Compound	Space group	System	expt.	Functional	Theoretical smallest direct gap [eV]
otavite (CCdO<sub>3</sub>)	R-3c	-	-	GGA-PBE	3.581
HfO<sub>6</sub>Pb<sub>2</sub>Ti	Pmm2	-	-	GGA-PBE	2.329
BiSbTe<sub>3</sub>	-	two-dimensional structure	-	PBEsol+D3	1.014
HfO<sub>8</sub>Ti<sub>2</sub>Zr	Pm	-	-	SCAN	3.268
AlO<sub>4</sub>V	P-42<sub>1</sub>m	-	-	PBE0	2.939
CdMgS<sub>2</sub>	R3m	(0001) biaxial strain, ε = +1.5%	-	HSE06@PBE	2.725
wurtzite ZnO	P63mc	-1% uniaxial strain along [0001]	unstrained ZnO (P63mc): band gap 3.37 eV (powder, 10 K, photoluminescence)	PBE0@PBE	3.195
AlO<sub>4</sub>Ta	P-4m2	-	-	r²SCAN	3.454
SnGeO4	F-43m	-	-	WC	1.754
As<sub>2</sub>Te<sub>3</sub>	-	two-dimensional structure, biaxial strain ε<sub>∥</sub> = +0.8%	-	PBE0@PBE	1.744
BiITe	-	two-dimensional structure	-	PBE+SOC	1.000
zinc blende GaN	F-43m	-	band gap 3.3 eV (zincblende, 0 K, direct)	r²SCAN	2.160
GeHfO<sub>8</sub>Si<sub>2</sub>	Pm	(010) biaxial strain, ε = +1.5%	-	PBE0@PBE	4.481
AlInSb<sub>2</sub>	P-4m2	-	-	PBE+D3(BJ)	0.509
N<sub>8</sub>Si<sub>3</sub>Ti<sub>3</sub>	P-6	in the Ge<sub>3</sub>Si<sub>3</sub>N<sub>8</sub> lattice	-	HSE03	3.328
tetragonal F<sub>6</sub>KSb	P4<sub>2</sub>/mcm	-	-	HSE06@PBE	7.506